DFT results

CsNa₂Au₃Bi₂ (R3̄m) / r2SCAN+rVV10 / theoretical density: 8.46 g/cm^3 / E_coh: 2.80 eV atom⁻¹
NiI (nickel monoiodide) (F4̄3m) / r2SCAN+rVV10 / total magnetic moment per atom: 0.43 μ_B/atom
Cu₂WO₄ (Imm2) / HSE06 / calculated Eg^dir: 1.58 eV / theoretical density: 7.00 g/cm^3 / energy relative to competing phases: 142 meV/atom; vs experiment: Cu2WO4 (P1): band gap 1.97 eV (powder, diffuse reflectance)
NiMnAc₂O₆ (Fm3̄m) / r2SCAN+U / E_f: -2.84 eV atom⁻¹